GeO2 (space group P41212), at 6 GPa by DFT-PBE => volume 12.3 Å3/atom [measured: GeO2 (P42/mnm) at ambient pressure: volume 9.26 Å³/atom (diffraction)]
HfZr2O6 (space group Immm, #71) by DFT (LDA) => volume 10.5 Å3/atom